## RbYO2 (R-3m)
HSE06 results
volume per atom: 17 Å3/atom

## PmAu₅Zn (P4/nmm)
r2SCAN results
volume per atom: 19 Å3/atom

## Be₃Mn₄As₂Te₄ (P4̄m2)
r2SCAN+rVV10 results
formation energy from the elements: -0.4 eV per atom

## elpasolite K₂NaNiF₆
r2SCAN results
formation energy from the elements: -2.7 eV per atom

## Zr₂NiAs₂ (P6₃/mmc)
HSE06 results
computed band-gap energy: 0.0 eV

## BiScS₃ (R3c)
r2SCAN results
mass density: 4.84 g/cm3
signed distance to the hull of all other phases (positive above): 38 meV/atom
cohesive energy: 4.31 eV per atom

## Ra3MoO6 (P-1)
r2SCAN results
volume per atom: 18 Å3/atom

## BaZrCl₆ (R3̄)
PBE results
computed smallest direct gap: 3.69 eV

## RbK₄NaO₃ (P4/nmm)
PET-MAD, harmonic (on a structure that the potential relaxed and DFT didn't) results
lowest Γ-point optical phonon frequency from a machine-learned potential (negative if imaginary): 22 cm⁻¹
highest Γ-point phonon frequency without LO-TO splitting (machine-learning potential): 355 cm⁻¹
minimum phonon frequency over cell-doubling q-points with a machine-learned interatomic potential (negative values denote imaginary frequencies): -18 cm⁻¹
most negative phonon frequency (MLIP, 0 if no imaginary modes): -18 cm⁻¹
maximum phonon frequency (machine-learning potential): 361 cm⁻¹

## Li₈MgGe (P4/nmm)
PBE results
volume per atom: 19 Å3/atom

## CoFeSc₂O₆ (R3)
PBE results
volume per atom: 11 Å3/atom

## CaIr₄Zn₂Ge₂ (Immm)
r2SCAN results
formation energy from the elements: -0.4 eV per atom

## DyPdGa2 (Cmcm)
PBE results
remark: 4f levels left out
computed band-gap energy: 0.0 eV

## TiSiO4 (P3121)
r2SCAN+U results
mass density: 2.52 g/cm3
signed distance to the hull of all other phases (positive above): 86 meV/atom

## NaGaSe₂ (I4̄2d)
PBE results
formation energy from the elements: -0.9 eV per atom

## GdAlB₄ (Cmmm)
r2SCAN results
mass density: 6.09 g/cm3
signed distance to the hull of all other phases (positive above): 32 meV/atom
cohesive energy: 5.90 eV per atom
density of states at the Fermi energy: 0.12 per eV per atom

## Sr₂Ru₃O₁₀ (C2/m)
r2SCAN results
highest magnetic moment on any atom: 0.99 μB
Js: 0.00 T

## FeCl3 (Fddd)
r2SCAN+U results
computed smallest direct gap: 2.11 eV

## SrCaCr₂P₂ (P4mm)
r2SCAN results
volume per atom: 21 Å3/atom

## TaVB2 (Amm2)
r2SCAN results
modulus of rigidity: 230 GPa
modulus of elasticity in tension: 547 GPa

## YBr (yttrium monobromide) (C2/m)
r2SCAN+rVV10 results
net magnetization: 0.1 μB/atom

## Ca₃MoAs₃ (R3̄)
r2SCAN results
mass density: 3.81 g/cm3
signed distance to the hull of all other phases (positive above): 81 meV/atom
cohesive energy: 3.96 eV per atom

## NaAlH₄ (sodium aluminum hydride) (Cmc2₁), spin-restricted
r2SCAN results
volume per atom: 10 Å3/atom
experimental value: NaAlH4 (I41/a): volume = 11.92 Å³/atom (diffraction)

## BaSr₂UO₆ (Pc)
r2SCAN results
formation energy from the elements: -3.3 eV per atom